Computed values

rhombohedral Sn2Pb3Se2Te3 in R3m, -0.8% strain applied along the [1-100] axis; PBEsol (remark: without LO-TO splitting); highest zone-center phonon 142 cm-1
orthorhombic cadmium diarsenide in Pna21; r2SCAN (remark: without LO-TO splitting); highest zone-center phonon 263 cm-1
hexagonal YPt2Al3 in P6/mmm; PBEsol (remark: without LO-TO splitting); highest zone-center phonon 472 cm-1
tetragonal Fe2PtPd in P4/mmm, (001) biaxial strain, ε = +0.8%; EAM (force field) (remark: without LO-TO splitting); highest zone-center phonon 248 cm-1
Rb2AgBi in Cmcm; LDA (remark: without LO-TO splitting); highest zone-center phonon 182 cm-1
monoclinic ordered Sn0.5Ge0.25Si0.25 in C2, +1.2% strain applied along the [100] axis; GFN1-xTB (tight binding) (remark: without LO-TO splitting); highest zone-center phonon 450 cm-1
trigonal KNaTiF6 in P312, +3% biaxial strain parallel to (10-10), zero out-of-plane strain; r2SCAN (remark: without LO-TO splitting); highest zone-center phonon 587 cm-1
orthorhombic Al2InGaAsSb3 in Amm2; r2SCAN (remark: without LO-TO splitting); highest zone-center phonon 323 cm-1
cubic Ti6PdIn in Pm-3; PET-OMAD-S (machine-learned potential) (remark: without LO-TO splitting); highest zone-center phonon 272 cm-1
orthorhombic RhPt5 in Cmmm, (010) biaxial strain, ε = -1.5%; PBEsol (remark: without LO-TO splitting); highest zone-center phonon 214 cm-1
monoclinic In2Ga2Se3Te in Cm; rVV10 (remark: without LO-TO splitting); highest zone-center phonon 259 cm-1
cubic Mg3GaC in Pm-3m; HSE06 (remark: without LO-TO splitting); highest zone-center phonon 559 cm-1
trigonal Ba3Mg2Cu2P4 in P-3m1, at the lattice parameters of Ba3Mg2Cu2As4; PBEsol (remark: without LO-TO splitting); highest zone-center phonon 318 cm-1
tetragonal Li5PO in P4/mmm; MACE-MPA-0 (machine-learned potential) (remark: without LO-TO splitting); highest zone-center phonon 543 cm-1
rhombohedral InGa3PAs3 in R3m; GAM (remark: without LO-TO splitting); highest zone-center phonon 315 cm-1
La3ZnIn2 in P4/mmm, +2.25% biaxial strain in the (001) plane; PBEsol (remark: without LO-TO splitting); highest zone-center phonon 116 cm-1
tetragonal Mg2AgGaTe4 in I-42m, +3% strain applied along the [001] axis; HSE06 (remark: without LO-TO splitting); highest zone-center phonon 261 cm-1
tetragonal LaRhSi in P4/nmm; PET-OMat-S (machine-learned potential) (remark: without LO-TO splitting); highest zone-center phonon 314 cm-1
alpha-cristobalite SiO2 in P41212; r2SCAN (remark: without LO-TO splitting); highest zone-center phonon 1203 cm-1 [measured: highest zone-centre phonon 1196 cm⁻¹ (powder, infrared spectroscopy)]
HP1-SiS2 in P21/c, +0.8% uniaxial strain along [010]; r2SCAN+D3(BJ) (remark: without LO-TO splitting); highest zone-center phonon 605 cm-1 [measured: unstrained SiS2 (bulk chain structure of edge-sharing tetrahedra, Ibam): highest zone-centre phonon 630 cm⁻¹ (Raman)]
layered hexagonal MgMoN2; HSE06 (remark: without LO-TO splitting); highest zone-center phonon 821 cm-1
chalcopyrite zinc tin antimonide, (110) biaxial strain, ε = -0.75%; SevenNet-0+D3(BJ) (machine-learned potential) (remark: without LO-TO splitting); highest zone-center phonon 191 cm-1
orthorhombic HfZr2Pt3Zn3 in Amm2; PET-OMAD-S (machine-learned potential) (remark: without LO-TO splitting); highest zone-center phonon 210 cm-1
ottemannite (tin sesquisulfide), +1.5% strain applied along the [010] axis; r2SCAN (remark: without LO-TO splitting); highest zone-center phonon 318 cm-1